Calculated properties

formula & space group & functional & cell volume per atom [Å^3/atom] & expt. \\
\hline
Ba2TlPCl2 & P-6m2 & MACE-MPA-0 (machine-learned potential) & 36.1 & - \\
CuRbC$_2$ & P4$_2$/mmc & rSCAN & 24.9 & volume = 25.13 Å³/atom (diffraction) \\